Calculated properties

With a learned potential, at 300 K with vibrations, on a structure that the potential relaxed and DFT didn't, we obtain for AuScO2 (R-3m, no. 166) a volume at 300 K with vibrations by a learned potential of 13.71 Å³ per atom.
Calculations on GeOS (Pmc21) with HSE06 yield a calculated least direct gap of 4.42 eV.
With r2SCAN, we obtain for VCrBC (Cmcm, no. 63) a magnetic moment of 0.00 μB per atom.
Calculations on Na2CrO4 (Fd-3m) with PBE+U yield a volume of 13.0 Å³ per atom. In the lab, Na2CrO4 (Cmcm) shows a volume of 13.84 Å³/atom (diffraction).
With r2SCAN+U, we obtain for AlO(OH) (Pmn21) a density of 3.53 g/cm³ and an energy above competing phases of 26 meV/atom. Experimentally, it has a density of 3.533 g/cm³ (δ).
Calculations on Be2MoSi2N5 (P3m1, no. 156) with r2SCAN yield a density of 4.26 g/cm³, an energy above competing phases of 253 meV/atom, a cohesive energy of 5.62 eV/atom and a states at Fermi level of 0.11 per eV per atom.
With r2SCAN+rVV10, we obtain for Ag2Mn3Te4 (I-42m, no. 121) a density of 5.74 g/cm³ and a cohesive energy of 3.34 eV/atom.
With r2SCAN, we obtain for CsAlTiO4 (F-43m, no. 216) a highest zone-centre line's slope with pressure of 13.90 cm⁻¹ per GPa, a highest zone-centre line's Grüneisen parameter of 1.42, a highest Raman-active line's slope with pressure of 13.90 cm⁻¹ per GPa, a least Grüneisen parameter of a zone-centre line above 50 cm⁻¹ of -0.72, a bulk modulus under hydrostatic pressure of 99 GPa and a highest vibration at Γ, without the longitudinal shift of 973 cm⁻¹.
Calculations on K3La5As6 (R3, no. 146) with HSE06 yield a calculated least direct gap of 1.00 eV.
Calculations on yttrium orthochromite (YCrO3) (R3c, no. 161) with r2SCAN+U yield a density of 5.65 g/cm³ and an energy above competing phases of 56 meV/atom. In experiments on YCrO3 (Pnma), the density is 5780 kg/m³.
Calculations on NaMn2As2 (P-3m1, no. 164) with r2SCAN yield a calculated band gap of 0.00 eV.
Calculations on Tl2Ag2SnTe4 (P2/c, no. 13) with r2SCAN+rVV10 yield a shear modulus of 8 GPa and a Young's modulus of 23 GPa.